1. Li3(CN2)(N3) [Cmcm]: r2SCAN formation enthalpy -0.46 eV/atom
2. CeAgPO [R-3m]: HSE06 calculated minimum direct band gap 1.11 eV
3. trisodium phosphate [Fm-3m]: r2SCAN formation enthalpy -2.21 eV/atom; vs experiment: Na3PO4 (P-421c): formation enthalpy = -1917.4 kJ/mol (298 K)
4. potassium gallium tin selenide (KGaSn<sub>2</sub>Se<sub>6</sub>) [P1]: DD-r2SCANH with spin-orbit coupling excess of the smallest direct bandgap over the fundamental bandgap at the DD-r2SCANH level 0.02 eV
5. Rb3GdI6 [P21/c]: PBE max. atomic moment 6.91 μ_B, magnetization 0.16 T, E(lowest non-FM order) − E(FM) 0.0 meV per magnetic atom
6. yttrium indium oxide (YInO<sub>2</sub>) [P6<sub>3</sub>/mmc]: PBE net magnetic moment μ 0.00 μB per atom
7. calcium uranium oxide (Ca<sub>4</sub>U<sub>2</sub>O<sub>9</sub>) [Cc]: r2SCAN V/N 14.8 A^3/atom
8. cobalt tetrafluoride [C2/c]: r2SCAN+U calculated density 3.75 g/cm3, energy above the convex hull of competing phases 35 meV per atom
9. silver copper fluoride (AgCuF<sub>8</sub>) [Imm2]: PBE max. atomic moment 0.46 μ_B, magnetization 0.00 T, Fermi-level spin polarization magnitude 0.0 %, E(lowest non-FM order) − E(FM) -11 meV per magnetic atom
10. Nb<sub>2</sub>BN [Cmcm]: r2SCAN V/N 11.0 A^3/atom
11. K2SO3 [P-3m1]: HSE06 calculated minimum direct band gap 6.57 eV
12. Sb<sub>2</sub>TeSe<sub>2</sub> [R-3m]: r2SCAN with spin-orbit coupling E<sub>inv</sub> (r2SCAN, negative for inverted bands) 0.42 eV
13. strontium calcium copper sulfide (SrCaCu<sub>4</sub>S<sub>4</sub>) [P-3m1]: HSE06 calculated minimum direct band gap 2.31 eV
14. thallium copper gallium selenide (TlCu<sub>2</sub>GaSe<sub>4</sub>) [I-42m]: r2SCAN V/N 23.7 A^3/atom
15. molybdenum oxytribromide [P4<sub>2</sub>nm]: r2SCAN+rVV10 max. atomic moment 0.38 μ_B, magnetization 0.00 T, E(lowest non-FM order) − E(FM) -3 meV per magnetic atom
16. Cs<sub>2</sub>PoBr<sub>6</sub> [Fm-3m]: r2SCAN+rVV10 calculated density 4.82 g/cm3, energy above the convex hull of competing phases -129 meV per atom, cohesive energy per atom 2.76 eV/atom; vs experiment: density = 4.75 g/cm³ (face-centered cubic)
17. MnGeO<sub>2</sub> [C2/c]: r2SCAN+U max. atomic moment 4.04 μ_B, magnetization 0.00 T, E(lowest non-FM order) − E(FM) -25 meV per magnetic atom
18. silver telluride (AgTe) [Pmmn]: r2SCAN V/N 26.9 A^3/atom; vs experiment: AgTe (Pnma): volume = 25.74 Å³/atom (diffraction)
19. Sr<sub>9</sub>Ca<sub>9</sub>Ni<sub>2</sub> intermetallic [R3m]: r2SCAN net magnetic moment μ 0.00 μB per atom
20. Li<sub>2</sub>BaSiS<sub>4</sub> [I-42m]: r2SCAN+rVV10 calculated density 2.94 g/cm3, energy above the convex hull of competing phases -13 meV per atom, cohesive energy per atom 4.43 eV/atom
21. LuMn<sub>4</sub>Al<sub>8</sub> intermetallic [I4/mmm], transition: Néel: r2SCAN linear response linear-response MFA antiferromagnetic transition temperature T_N 1094 K, paramagnetic Curie temperature θ<sub>p</sub> from linear-response theory -879 K, magnon bandwidth from linear-response theory 353 meV, magnon velocity from linear response 120.7 km/s; vs experiment: Curie-Weiss temperature = 10 K (ThMn12 type)
22. SbAsTe [Pc]: r2SCAN+D4 formation enthalpy 0.04 eV/atom
23. potassium silver bismuth oxide (KAgBi<sub>2</sub>O<sub>4</sub>) [C2]: HSE06 calculated E<sub>g</sub> 2.25 eV
24. NiThO3 [Pm-3m]: r2SCAN+U+rVV10 fit to orders, mean field MFA antiferromagnetic transition temperature T_N by energy-mapping analysis 953 K